DFT results

HSE06 hybrid DFT gives the (11-20) surface plane of ordered In0.6Ga0.2Al0.2Sb in R3m, rhombohedral (9.0-Å-thick slab) an ionization potential of 4.98 eV.

SCAN predicts that the Ag_{Zn} defect in ordered Cd0.75Zn0.25S0.75Se0.25 in Pm, monoclinic (1-in-4 replacement) (remark: doubtful: the moment doesn't fit the electron count, so bands are partly filled on this k-mesh) has a calculated widest gap near the Fermi level of 1.347 eV and a calculated gap between filled and empty levels of 0.000 eV.

MACE-MPA-0 (machine-learned potential) predicts that the As_{Cd}^{0} defect in ordered CdAs0.5P1.5 in C2, monoclinic (24-atom cell, chemical potentials of the pure elements) has a formation energy of 0.98 eV.

r2SCAN meta-GGA predicts that the In_{Sn} defect (site 3 of 5) in Sn5Si9 in Cm, monoclinic (1-in-15 replacement) has a density of states within about 0.4 eV of the Fermi level of 0.085 states/eV per atom.

AM05 gives a neutral Li vacancy (next to 1 As, 4 Li and 3 Sb) in Li6SbAs in R-3m (32-atom cell, from the pure elements) a formation energy of 1.06 eV.

DFT (PBE) gives ordered Sn0.25Si0.75C in R3m, rhombohedral a formation energy of 0.12 eV/atom.

DFT (PBE) gives MgO (remark: doubtful: it includes the strain energy of another functional's geometry) a formation energy of -2.66 eV/atom. Experimentally, MgO (Fm-3m) has a formation enthalpy of -3.118 eV/atom (298 K, microcrystal).

DFT (PBE) gives the (001) surface plane of FeB-type YNi (8.1-Å-thick slab) (remark: doubtful: it includes the strain energy of another functional's geometry) a surface energy of 1.33 J/m2.

revPBE gives the (11-20) surface plane of RuIr in R-3m, rhombohedral (6.8-Å-thick slab) a density of states within about 0.2 eV of the Fermi level of 1.408 states/eV per atom.

r2SCAN+D3(BJ) predicts that an ultrathin sheet of MoSeTe in P-3m1, trigonal (1L nanosheet) has a cleavage energy of 0.44 J/m2.

MACE-MPA-0 (machine-learned potential) gives the (11-20) surface of MnZnO2 in P-6m2 (5.3 Å film) (remark: not the ground state) a surface energy of 0.89 J/m2.

HSE06 hybrid DFT predicts that the W_{Cr} defect in Rb3Cr2Cl9 in P6_3/mmc, hexagonal (1-in-4 replacement) (remark: doubtful: the run may have ended in a false, metastable or unconverged electronic or spin state) has a calculated widest gap near the Fermi level of 2.088 eV, a calculated gap between filled and empty levels of 1.399 eV and a net spin moment of the cell of 10 μB.

AM05 gives Au substituting for Ni in hexagonal MnNiGe in P63/mmc (25% Au) a density of states within about 0.4 eV of the Fermi level of 0.644 states/eV per atom, a spin polarisation near the Fermi level of -17.18 %, a net spin moment of the cell of 12.4 μB and a largest spin moment on one atom of 3.527 μB.

DFT (PBE) predicts that the (100) surface plane of Hg3SeTe2 in I-4m2, tetragonal (9.0-Å-thick slab) has an electron affinity of 4.35 eV.

DFT (PBE) gives SrCa2La in P4/mmm, tetragonal a bulk modulus of 22 GPa.

DFT (PBE) predicts that the (110) surface of B2 CoTi in Pm-3m (10.5 Å film) (remark: doubtful) has a density of states within about 0.2 eV of the Fermi level of 0.853 states/eV per atom.

DFT (PBEsol) gives RhNiAl2 in P4/mmm a density of states within about 0.2 eV of the Fermi level of 0.441 states/eV per atom and a mean Fermi velocity of 4.483 10⁵ m/s.

rev-vdW-DF2 predicts that SnBiSbTe4 in R3m, rhombohedral (remark: without LO-TO splitting) has a highest zone-center phonon of 154 cm-1.

r2SCAN meta-GGA predicts that the In_{Sn} defect in ordered Sn0.5Ge0.25Si0.25O2 in Cmmm, orthorhombic (1-in-4 replacement) (remark: doubtful) has a substitution energy of 2.16 eV.

DFT (PBEsol) gives the (10-10) surface of NiFe in R-3m (3.6 Å film) a work function of 4.68 eV.

DFT-LDA predicts that the (100) surface plane of C54 TiGe2 (3.7-Å-thick slab) has a surface energy of 1.76 J/m2.

HSE06@PBE predicts that the (010) surface plane of ordered Ga0.25Al0.75As in Cm, monoclinic (8.0-Å-thick slab) has an electron affinity of 3.54 eV.

optB88-vdW gives the (11-20) surface plane of ordered PbS0.5Se0.5 in P3m1, trigonal (6.3-Å-thick slab) an electron affinity of 4.22 eV.

WC gives HfTaTi2Ge4Si4 in C222, orthorhombic a calculated band gap of 0.00 eV.

RPBE predicts that the (110) surface plane of BN in F-43m, cubic (6.4-Å-thick slab) has a calculated smallest direct gap of 2.632 eV. Experimentally, BN (hexagonal (layered), P63/mmc) has a smallest direct gap of 6.42 eV (film, 300 K, photocurrent excitation spectroscopy).

MACE-MPA-0+D3(BJ) (machine-learned potential) predicts that ordered Cd0.5Hg0.5S0.5Se0.5 in P3m1, trigonal has a lowest optical phonon at the zone centre (negative if imaginary) of 26.04 cm⁻¹.

PW91+U predicts that the Ti_{Al} defect in YInAlN3 in P3m1, trigonal (1-in-9 replacement) (remark: doubtful) has a net spin moment of the cell of 0.491 μB and a largest spin moment on one atom of 0.291 μB.

DFT (PBE) gives the (110) surface plane of zinc-blende InBi (4.8-Å-thick slab) an electron affinity of 3.61 eV.

DFT (PBE) predicts that the V_{In}^{0} defect (site 1 of 4) in ordered In0.8Al0.2As in Cm, monoclinic (30-atom cell, chemical potentials of the pure elements) (remark: doubtful) has a formation energy of 3.18 eV.

r2SCAN+rVV10 predicts that MnP2SnS6 in C2, monoclinic (remark: doubtful) has a hole mass (harmonic mean over directions) of 0.904 m_e.

DFT (PBEsol) predicts that Al4AsP3 in P-43m (remark: doubtful) has a static dielectric constant of 10.8.

DFT-LDA gives the (11-20) surface of MgZn4S5 in R3m (3.8 Å film) a mean distance to the nearest neighbour of 2.226 Å, a distance between the film's outermost nuclei of 2.555 Å and a shortest distance between two atoms of 2.199 Å.